PET-MAD-S 1.6 (machine-learned potential) gives BiAlSc2O6 [R3] a volume of 12 Å³ per atom. DFT-PBE gives VRbCl3 [P63/mmc] (+0.75% equibiaxial strain in (0001)) a volume of 28 Å³ per atom. In experiments on unstrained VRbCl3 (P63/mmc), the volume is 25.77 Å³/atom (diffraction).